Simulation summary

Within WC, the (0001) surface of hcp Al (P63/mmc) (7.0 Å film) is found to have a work function of 3.94 eV. When Al (Fm-3m) is measured, the work function is 4.1 eV (gate electrode metal). An isolated sheet of Cu2WS2Se2 (P2, no. 3) (1-layer) was studied in DFT-LDA, where its electron affinity equals 4.01 eV. rocksalt YSe was studied in DFT-LDA, where its density of states within about 0.4 eV of the Fermi level equals 0.520 states/eV per atom. The (0001) surface of ilmenite-type ZnTiO3 (R-3) (18.4 Å film) was studied in GGA-PBEsol, where its ionization energy equals 6.45 eV. A (100) slab of MnFeNi2 (I-4m2, no. 119) (3.6-Å-thick slab) was studied in PET-OMat-S (machine-learned potential), where its surface energy equals 2.15 J/m2. Within PW91, neutral antisite Te on the Ge sublattice (next to 6 Te) in SnGe2SeTe2 (P3m1, no. 156) (24-atom simulation cell, with respect to the elemental phases) (remark: doubtful: it includes the strain energy of another functional's geometry) is found to have a defect formation energy of 1.48 eV. SiS2 (P2_1/c, no. 14) was studied in PBE+D3(BJ), where its lattice constant a equals 6.163 Å, its lattice constant b equals 7.710 Å, its lattice constant c equals 5.825 Å, its density equals 2.281 g/cm³, its mean distance to the nearest neighbour equals 2.138 Å and its β of the conventional cell equals 104.0 °. When SiS2 (orthorhombic, Ibam) is measured, the density is 2.02 g/cm³. TaW3Se8 (P-6m2) was studied in SCAN (remark: doubtful), where its density of states within about 0.4 eV of the Fermi level equals 0.194 states/eV per atom. An isolated sheet of GaS (P-6m2, no. 187) (1-layer) was studied in MACE-MPA-0+D3(BJ) (machine-learned potential), where its cleavage energy equals 0.33 J/m2. Within GGA-PBEsol, a (11-20) slab of Hf2P2S (P-3m1, no. 164) (5.6-Å-thick slab) is found to have a work function of 4.11 eV. Within PBE+D3(BJ), NiSe (P4/nmm, no. 129) is found to have a volume of 16.7 Å³/atom. Measurements on NiSe (P63/mmc) find a volume of 15.51 Å³/atom (diffraction). An isolated sheet of HfVTe4 (P2/m, no. 10) (2-layer stack) was studied in rev-vdW-DF2, where its density of states within about 0.2 eV of the Fermi level equals 0.533 states/eV per atom, its spin polarisation near the Fermi level equals 61.78 % and its largest spin moment on one atom equals 1.429 μB. A substitutional Te impurity at the As site (site 2 of 5) in In3Al2As5 (Cm, no. 8) (1/15 substitution) was studied in GGA-PBEsol, where its substitution energy equals 0.76 eV. β-Ge3N4 (P6_3/m, no. 176) was studied in GGA-PBE, where its lattice constant a equals 8.129 Å, its lattice constant c equals 3.114 Å, its density equals 5.104 g/cm³, its mean distance to the nearest neighbour equals 1.854 Å and its shortest distance between two atoms equals 1.852 Å. Measurements on it find a = 8.028, c = 3.077 Å (β). Measurements on Ge3N4 (rhombohedral, R-3) find a density of 5.25 g/cm³ (pycnometry). Within GGA-PBEsol, a (11-20) slab of PtNiCuAl2 (P3m1, no. 156) (6.1-Å-thick slab) is found to have a work function of 4.70 eV. Within HSE06@PBE, the (11-20) surface of Cs2HF (R-3m) (6.5 Å film) is found to have an electron affinity of 0.72 eV. A neutral O vacancy in TiO2-II (supercell of 24 atoms) was studied in r2SCAN meta-GGA, where its mean outward shift of the defect site's first shell of neighbours equals 0.082 Å and its largest shift of a host atom equals 0.234 Å. Within WC, a (110) slab of YScN2 (P4/mmm, no. 123) (9.5-Å-thick slab) (remark: doubtful: the gap is so narrow that the bands may be crossed or inverted) is found to have a theoretical smallest direct gap of 0.092 eV. A substitutional Si impurity at the P site in Ga4AsPSb2 (Pm, no. 6) (1/4 substitution) was studied in r2SCAN meta-GGA, where its lattice constant a equals 6.831 Å, its lattice constant b equals 4.088 Å, its lattice constant c equals 7.166 Å, its mean distance from the doped site to its 4 nearest neighbours equals 2.403 Å and its change in volume per atom equals 0.256 %. Cd2ZnTe3 (I-4m2) was studied in bond-order (force field), where its volume equals 31.7 Å³/atom. The (0001) surface of α-Al2O3 (R-3c) (4.4 Å film) was studied in PBEsol+D3(BJ), where its ionization energy equals 5.60 eV. AlGaF6 (P4/mmm, no. 123) was studied in GGA-PBEsol, where its lattice constant a equals 5.264 Å and its lattice constant c equals 3.741 Å. A (010) slab of NaHfGa8 (C2/m, no. 12) (6.7-Å-thick slab) was studied in GGA-PBE, where its work function equals 3.93 eV. A neutral Te vacancy (7-fold site) in Cs2Te3 (Cc, no. 9) (30-atom cell, Cs-rich growth conditions) was studied in r2SCAN meta-GGA (remark: doubtful: it includes the strain energy of another functional's geometry), where its defect formation energy equals -0.79 eV.